Cd1 O2 Zn1 (P3m1), +2% uniaxial strain along [0001]
functional: GGA-PBEsol
lattice parameter a: 3.345 Å
unit-cell edge length c: 5.743 Å
calculated density: 6.258 g cm⁻³
average nearest-neighbor distance: 2.020 Å
shortest center-to-vertex distance in the Zn coordination polyhedron: 1.943 Å
maximum distance from Zn to its first-shell neighbors: 2.029 Å

S4 Ti1 Zr1 (P-3m1), -1.2% biaxial strain in the (0001) plane
functional: MACE-MPA-0+D3(BJ) (machine-learned potential)
softest optical mode frequency at q = 0 (negative if unstable): 27.24 cm^-1

Li2 Mg1 Pb1 (Fm-3m)
functional: GGA-PBEsol
average DOS within approximately ±0.2 eV of the Fermi level: 0.251 states/eV per atom
average Fermi velocity: 8.592 10⁵ m/s

B6 Mg2 Y1 (Cmmm)
functional: GGA-PBEsol
average DOS within approximately ±0.2 eV of the Fermi level: 0.190 states/eV per atom

As1 Bi1 I1 P1 (P3m1), at 0.5 GPa
functional: PBE+D3
average DOS within approximately ±0.4 eV of the Fermi level: 0.388 states/eV per atom

Al3As2PO12 (C2)
functional: HSEsol
calculated band gap Eg: 5.94 eV

Bi1 Mn1 (P63/mmc)
functional: AM05
average DOS within approximately ±0.2 eV of the Fermi level: 0.532 states/eV per atom
average Fermi velocity: 5.191 10⁵ m/s
spin polarization P close to the Fermi level: -0.09 %
maximum site-projected spin moment: 3.382 Bohr magnetons
measured: ordered moment = 3.9 μB (for Mn, at 5 K, by neutron diffraction, on a single crystal)

Ca3 O4 Zn1 (R-3m)
functional: GGA-PBE
remark: without LO-TO splitting
top zone-centre optical mode: 525 cm^-1

Ga10 Pt2 Sc1 Y1 (Pmmm)
functional: PET-OMat-S (machine-learned potential)
bulk modulus B0: 82 GPa

CsPt2Se3 (R-3m), at 2 GPa
functional: rSCAN
calculated band gap Eg: 1.11 eV

Cd5 S3 Se3 Zn1 (P3m1)
functional: LDA
formation energy from the elements: -0.62 eV/atom

Hf1 N4 Ti2 V1 (P2/m)
functional: GGA-PBE
calculated density: 7.850 g cm⁻³
average nearest-neighbor distance: 2.140 Å
lattice parameter a: 5.260 Å
cell length b: 3.066 Å
unit-cell edge length c: 5.310 Å
conventional unit cell angle β: 109.6 deg

Hf1 N1 (P63/mmc), -1% biaxial strain in the (0001) plane
functional: GGA-PBE
remark: without LO-TO splitting
top zone-centre optical mode: 641 cm^-1

Cu2 Ga1 O4 Sc1 (P-3m1)
functional: GGA-PBEsol
remark: doubtful
hole eff. mass (directional harmonic avg.): 1.037 mₑ

1T-HfS2 (P-3m1)
functional: LDA
remark: without LO-TO splitting
top zone-centre optical mode: 343 cm^-1
measured: highest zone-centre phonon = 337.4 cm⁻¹ (1T, single crystal, 300 K, Raman scattering)

Ge1 Mg1 O6 Si1 Zn1 (R3), +1.5% biaxial strain in the (0001) plane
functional: HSE
calculated smallest direct gap: 5.062 eV

Cd1 Co1 Se2 (R3m)
functional: optB88-vdW
mean atomic volume: 24.4 Å³ per atom

Hf3Zr2N5 (I4/mmm), +6.75% shear strain between [100] and [001]
functional: GGA-PBEsol
average DOS within approximately ±0.2 eV of the Fermi level: 0.298 states/eV per atom
strain energy: 20.83 meV/atom
shear stress σs: 8.781 GPa

Ni3 Pd1 (Cmmm), +1% uniaxial strain along [001], other dimensions held
functional: GGA-PBE
net magnetic moment μ: 0.59 μB per atom
measured: unstrained Ni0.75Pd0.25 (alloy, Fm-3m): saturation moment per atom = 0.59 μB

Al2 Ga1 In1 Se6 (R3), +2.25% shear strain between [0001] and [1-100]
functional: PET-OMat-S (machine-learned potential)
strain energy: 0.630 meV/atom
shear stress σs: 0.408 GPa

S7 Se1 Sn2 Ti2, two-dimensional crystal, +3.2% uniaxial strain along a shortest lattice vector, other dimensions held
functional: PET-MAD-S 1.6 (machine-learned potential)
strain energy: 8.106 meV/atom
uniaxial membrane stress (negative in compression): 2.118 N/m

zinc-blende HgSe (F-43m), +1.2% biaxial strain in the (111) plane
functional: PET-MAD-S 1.6 (machine-learned potential)
remark: without LO-TO splitting
top zone-centre optical mode: 107 cm^-1
measured: unstrained HgSe (F-43m): highest zone-centre phonon = 132 cm⁻¹ (far-infrared reflectivity)

Ga1 In1 Sc2 Se6 (R3)
functional: GGA-PBEsol
conduction-band effective mass: 0.43 mₑ

Co2 Ni1 Si2 V1 (Pmc21)
functional: SevenNet-0 (machine-learned potential)
softest optical mode frequency at q = 0 (negative if unstable): 93.71 cm^-1

Si2 Ti1 V1 (Cmmm), at 8 GPa
functional: GGA-PBE
density of states at the Fermi level: 0.637 states/eV per atom

Y2TiAlO6 (Fm-3m)
functional: SevenNet-0 (machine-learned potential)
mean atomic volume: 11.0 Å³ per atom

kyanite (Al2SiO5)
functional: MACE-MPA-0 (machine-learned potential)
formation energy from the elements: -3.09 eV/atom
measured: formation enthalpy = -2596 kJ/mol, or -3.3632 eV/atom (kyanite, 298 K, adjusted within uncertainties for consistency among polymorphs, calorimetry and phase equilibria)

Hf1 O6 Sr2 Zr1 (P21/c), +2.4% biaxial strain in the (001) plane
functional: GGA-PBE
strain energy: 13.33 meV/atom
mean in-plane stress σ∥ (positive = tensile): 6.330 GPa

Al2 As1 Ga4 P5 (Pmm2)
functional: GGA-PBE
calculated smallest direct gap: 1.630 eV

Bi1 La1 O6 Sc2 (P-3m1)
functional: SevenNet-0 (machine-learned potential)
bulk modulus B0: 143 GPa

RuAl5 (R-3c)
functional: PET-OMat-S (machine-learned potential)
formation energy from the elements: -0.28 eV/atom

Zr3Ge3N8 (R-3m)
functional: PET-OMat-S (machine-learned potential)
stiffness matrix element C44: 56.96 GPa
VRH Poisson's ratio: 0.338
longitudinal acoustic velocity (polycrystalline average): 6.703 km s⁻¹
aggregate shear-wave velocity VS: 3.319 km s⁻¹
Debye temperature from elastic wave velocities: 481.8 K